[r²SCAN+U] KCe(SO4)2 [P-1, #2]: volume = 13.4 Å3/atom
[r²SCAN+rVV10] barium calcium lanthanum telluride Ba4CaLa3Te8 [R-3m, #166]: volume = 37.5 Å3/atom
[r²SCAN] lithium rhodium fluoride Li4RhF7 [F-43m, #216]: volume = 12.0 Å3/atom
[r²SCAN+rVV10] cesium samarium silver telluride CsSm2Ag3Te5 [Cmcm, #63]: volume = 31.4 Å3/atom [experimental value: volume = 31.54 Å³/atom (293 K, diffraction)]
[r²SCAN+U+rVV10] nickel cobalt bromide Ni2CoBr6 [C2/m, #12]: volume = 24.0 Å3/atom
[r²SCAN] scandium titanium tantalum nitride Sc2Ti3TaN6 [C2/m, #12]: volume = 10.2 Å3/atom
[r²SCAN] cesium copper selenide Cs2Cu5Se4 [Cmcm, #63]: volume = 23.4 Å3/atom
[r²SCAN+rVV10] cesium gold iodide Cs3Au2I7 [I4/mmm, #139]: volume = 41.1 Å3/atom
[r²SCAN+rVV10] barium silver nitride Ba2AgN [Cmcm, #63]: volume = 27.5 Å3/atom
[r²SCAN] Y2NbPt3Si4 [P-4m2]: volume = 17.7 Å3/atom
[r²SCAN+U] copper iron fluoride CuFeF6 [R-3, #148]: volume = 11.9 Å3/atom
[r²SCAN] intermetallic Sc2Hf [C2/m, #12]: volume = 23.8 Å3/atom